PBEsol+SOC run on α-Si3N4, Au substituting for Si (site 2 of 2), 1 of 12 replaced (remark: doubtful) finished: total magnetization of the cell = 0.482 μ_B, maximum site-projected spin moment = 0.092 μ_B, largest orbital moment magnitude on any atom = 0.081 μ_B
r²SCAN run on orthorhombic TaTi4Tl3 intermetallic in Cmmm, #65 (remark: doubtful: it includes the strain energy of another functional's geometry) finished: E_f = 0.0 eV atom⁻¹
optPBE-vdW run on ScRu2Bi intermetallic, (110)-oriented film, thickness of about 9 Å, with substitution of the outermost Ru by Os finished: computed electronic band gap = 0.0 eV
r²SCAN run on orthorhombic thallium iron bromide (TlFeBr4) in Pnna, #52, (001) face, film thickness 10.1 Å (remark: not the ground state) finished: specific surface energy = 0.1 J/m²
PBE0-1/3 run on cubic AlP finished: computed width of the largest electronic gap close to EF = 3.622 eV, computed gap between the highest occupied and lowest unoccupied levels = 3.622 eV [lab value: band gap = 2.43 eV (zinc blende, 298 K)]
HSE06 run on orthorhombic La2Au intermetallic in Pnma, #62, (001) face, film thickness 9.4 Å finished: computed electronic band gap = 0.0 eV
PBEsol run on Cr2TiO4 in C2/c, V substituting for Ti, 1 in 4 (remark: doubtful: it relaxed to a cell whose proportions differ from the given one's by over 8%) finished: total magnetization of the cell = 1 μ_B, maximum site-projected spin moment = 2.835 μ_B
PBEsol run on MnFe7 in Cmmm, (100) surface, 4.2 Å film (remark: doubtful) finished: vacuum work function = 4.0 eV
HISS run on triclinic La3Ga3Al intermetallic in P-1, #2 finished: density of states N(E) averaged over approximately EF ± 0.4 eV = 0.419 states/eV per atom
MACE-MPA-0 (machine-learned potential) run on rhombohedral lanthanum yttrium lutetium oxide (La2YLuO6) in R3, #146, neutral O self-interstitial, 30-atom supercell, elemental reference states finished: defect formation enthalpy ΔHf = 0.1 eV
r²SCAN run on stannite Cu2CdSnS4 in I-42m, #121 finished: computed width of the largest electronic gap close to EF = 0.467 eV, computed gap between the highest occupied and lowest unoccupied levels = 0.286 eV [lab value: band gap = 1.38 eV (tetragonal)]
r²SCAN run on NbW8 in I4/mmm, (100) surface, 4.8 Å film finished: vacuum work function = 4.0 eV
vdW-DF2 run on monoclinic niobium vanadium antimonide (NbVSb4) in Cm, #8 finished: density of states N(E) averaged over approximately EF ± 0.2 eV = 0.213 states/eV per atom
PBEsol run on monoclinic molybdenum nickel boride (MoNiB2) in P2_1/m, #11, (010) face, film thickness 9.1 Å finished: density of states N(E) averaged over approximately EF ± 0.2 eV = 0.391 states/eV per atom
r²SCAN run on PtHg in P4/mmm finished: a = 3.000 Å, unit-cell parameter c = 3.908 Å, ρ = 18.68 g/cm^3, mean NN distance = 2.884 Å, separation of the closest pair of atoms = 2.884 Å [lab value: a = 2.971, c = 3.825 Å (diffraction)]
r²SCAN run on orthorhombic YNiIn2 intermetallic in Cmcm, #63, Mn substituting for Ni, 1 of 8 replaced finished: substitutional energy = 0.9 eV
r²SCAN run on tetragonal lanthanum bismuth telluride (La4BiTe7) in P-4m2, #115, neutral Te vacancy (site 5 of 5), 24-atom host supercell finished: average outward displacement of the defect's nearest neighbors = 0.044 Å, maximum change in position of a host atom = 0.142 Å
HISS run on orthorhombic Hf3TiMn3Ir intermetallic in Pmmm, #47 (remark: doubtful: the cells may be in different spin or electronic states, so their differences needn't come from the stated change) finished: magnetic moment = 0.1 μ_B/atom
MS-B86bl run on tetragonal Pd5Au4Bi intermetallic in P4/mmm, #123 (remark: doubtful: it includes the strain energy of another functional's geometry) finished: E_f = -0.1 eV atom⁻¹
r²SCAN run on monoclinic InAlAsSb in Cm, #8, neutral Sb vacancy (site 1 of 4), 32-atom supercell, elemental reference states finished: defect formation enthalpy ΔHf = 3.1 eV
HISS run on tetragonal Hf3RuPd2 intermetallic in P4/mmm, #123 finished: computed electronic band gap = 0.0 eV
BLYP run on tetragonal YTaAl intermetallic in P4/nmm, #129, neutral Al vacancy, 24-atom supercell, elemental reference states (remark: doubtful: it includes the strain energy of another functional's geometry) finished: defect formation enthalpy ΔHf = 2.1 eV
HSE06 run on HfV2Ga4 in I4/mmm, (101) surface, 12.0 Å film finished: computed electronic band gap = 0.0 eV [lab value: bulk HfV2Ga4 (I4/mmm): band gap = 0 eV (a metal, no gap)]
PET-OMAD-S (machine-learned potential) run on orthorhombic Ca3Pt3Cu intermetallic in Cmcm, #63, neutral Ca vacancy (14-fold site), 42-atom supercell, elemental reference states finished: defect formation enthalpy ΔHf = 3.0 eV